Simulation summary

| Formula | Symmetry | Case | measured | Functional | Remark | Result |
|---|---|---|---|---|---|---|
| Co5Pt2 (1 0 0) surface | C2/m | t_film = 8.0 Å | - | hybrid DFT (HSE06) | doubtful | spin polarisation near the Fermi level -18.99 % |
| HfZrSe3Te | C2/m | free-standing 2D crystal, number of layers: 2 | - | r²SCAN-L | - | ionization potential (IP) 5.28 eV |
| MoTe2 | P-6m2 | - | MoTe2 (P63/mmc): smallest direct gap 1.06 eV (spectroscopic ellipsometry) | DFT-PBEsol | - | theoretical smallest direct gap 1.061 eV |
| Mn3B2 (1 0 1) surface | P4/mbm | t_film = 6.4 Å | - | DFT-PBEsol | - | theoretical VBM–CBM gap 0.00 eV |
| K2PdNiH6 | P-3m1 | copper atom occupying a nickel lattice site (CuNi), sublattice concentration 1/6 | - | hybrid DFT (HSE06) | - | near-Fermi-level density of states (DOS, window half-width ≈ 0.4 eV) 0.063 states/eV per atom |
| Ag2CoSn3Se8 | R-3m | neutral missing selenium atom (VSe) (next to 1 Ag and 3 Sn), 28-atom simulation cell, with respect to the elemental phases | - | DFT-PBEsol | - | defect formation energy 1.39 eV |
| Al6BAs7 | R3m | Si substituting for B, 1 in 4 | - | PET-OMat-S (machine-learned potential) | - | substitution energy -1.26 eV |
| BeCd3S2Te2 | R3m | neutral missing beryllium atom (VBe), supercell size: 32 atoms | - | DFT (r2SCAN) | doubtful: the result may have an error that comes from the set-up or the analysis | average outward relaxation of the first-neighbor shell around the defect -0.134 Å |
| UPtIn | P-62m | - | a = 7.413 Å (Fe2P type) | DFT-PBEsol | - | lattice parameter a 7.259 Å; c 4.128 Å; theoretical density 14.49 g cm⁻³; average nearest-neighbor distance 2.836 Å; minimum atomic pair distance r_min 2.743 Å |
| Sc3SnCN | P-3m1 | - | - | r²SCAN+SOC | doubtful | near-Fermi-level density of states (DOS, window half-width ≈ 0.4 eV) 0.347 states/eV per atom |
| Ti2ZnAl3 | P2/m | - | - | DFT (r2SCAN) | - | near-Fermi-level density of states (DOS, window half-width ≈ 0.4 eV) 0.461 states/eV per atom |
| Ti2CO (1 1 0) surface | I41/amd | t_film = 6.0 Å | - | vdW-DF2 | - | E_vac − E_F 3.29 eV |